First-principles data

crystal & symmetry & case & method & remark & result & measured \\
\hline
Cs2PbTe2 & Ibam, orthorhombic & +2.4% (001) biaxial strain, out-of-plane dimension fixed & GW (G₀W₀@r2SCAN) & - & calculated minimum direct band gap 2.620 eV & - \\
Cd4ZnSe5 & I-4 & - & SCAN0 & - & calculated minimum direct band gap 2.411 eV & - \\
PbHg2MgTe4 & R3m, rhombohedral & - & HSE06 hybrid DFT & - & calculated minimum direct band gap 0.826 eV & - \\
HfTi3O8 & Immm, orthorhombic & +0.8% uniaxial strain parallel to [100] & HSE06 hybrid DFT & - & calculated minimum direct band gap 3.771 eV; harmonic average of the effective mass of holes over crystal directions 2.075 m_0; E_strain 0.885 meV atom⁻¹; applied uniaxial stress (σ > 0 for tension) 3.254 GPa & - \\
ZnO2 & Pa-3 & -1.5% uniaxial strain along [111] & RS-DDH & - & calculated minimum direct band gap 5.293 eV & - \\
MgCl2 & - & nanosheet, biaxially strained in plane by -0.5% & evGW0@r2SCAN & doubtful & calculated minimum direct band gap 10.32 eV & - \\
half-Heusler ZrNiSn & - & - & GW (G₀W₀@PBE) & - & calculated minimum direct band gap 1.623 eV & smallest direct gap 1.0 eV (half-Heusler, single crystal, optical reflectivity with Kramers-Kronig analysis) \\
Ag4Ge2S4TeSe & Cm & - & GW (G₀W₀@r2SCAN) & - & calculated minimum direct band gap 1.304 eV & - \\
CuBSSe & Cc, monoclinic & +1.6% (100) biaxial strain, out-of-plane dimension fixed & HSE06 hybrid DFT & - & calculated minimum direct band gap 2.450 eV; median ħω of optical transitions 6.724 eV; E_strain 6.172 meV atom⁻¹; ⟨σ∥⟩ (tension positive) 3.846 GPa & - \\
Pt2Ge2TeSe & P21, monoclinic & -1% uniaxial strain parallel to [010] & evGW0@r2SCAN & - & calculated minimum direct band gap 1.546 eV & - \\
Mn2GeSe4 & I-42m & - & r2SCAN meta-GGA & doubtful: it relaxed to a cell whose proportions differ from the given one's by over 8% & calculated minimum direct band gap 2.100 eV & - \\
Cs2BaSrTe2F2 & P4mm & at 3 GPa & HSE06 hybrid DFT & - & calculated minimum direct band gap 1.861 eV & - \\
KTlO & C2/m, monoclinic & -0.8% uniaxial strain parallel to [100] & HSE06 hybrid DFT & - & calculated minimum direct band gap 2.583 eV & - \\
MgZn5S6 & C222, orthorhombic & - & GW (G₀W₀@PBEsol) & - & calculated minimum direct band gap 3.421 eV; median ħω of optical transitions 7.479 eV & - \\
BaGe3Te4 & Pm, monoclinic & - & B3LYP & - & calculated minimum direct band gap 1.441 eV & - \\
Bi2O2Se & I4/mmm, tetragonal & under uniaxial strain of -2.4% in the [100] direction, other dimensions fixed & revPBE0 & - & calculated minimum direct band gap 2.988 eV & - \\
Mg6SeS2Te3 & P31m & - & r2SCAN+D4 & - & calculated minimum direct band gap 2.238 eV & - \\
MgSnP2O8 & C2/m, monoclinic & -0.5% (010) biaxial strain & HSE06 hybrid DFT & - & calculated minimum direct band gap 5.014 eV & - \\
COS & R3m, rhombohedral & - & HSE06+D3 & - & calculated minimum direct band gap 6.373 eV; harmonic average of the effective mass of holes over crystal directions 4.129 m_0 & - \\
CuBiW2O8 & P1, triclinic & - & sX-LDA & - & calculated minimum direct band gap 2.490 eV & smallest direct gap 1.95 eV (powder, optical absorption) \\
scheelite-type LuVO4 & I41/a, tetragonal & - & EV93 & - & calculated minimum direct band gap 2.690 eV & LuVO4 (I41/amd): band gap 3.79 eV (normal-incidence reflectance maximum) \\
Cd2Al2Se3Te2 & P-3m1, trigonal & +3% (0001) biaxial strain, out-of-plane dimension fixed & HSE06+D3 & - & calculated minimum direct band gap 1.933 eV; E_strain 14.58 meV atom⁻¹; ⟨σ∥⟩ (tension positive) 2.845 GPa & - \\
wurtzite-stannite MgCu2SiSe4 & - & +4.5% (010) biaxial strain & LMBJ & - & calculated minimum direct band gap 1.371 eV & - \\
stannite-type Cu2ZnSiTe4 & - & +3% uniaxial strain parallel to [110] & r2SCAN meta-GGA & - & calculated minimum direct band gap 0.411 eV & unstrained Cu2ZnSiTe4 (tetragonal, I-42m): band gap 1.47 eV \\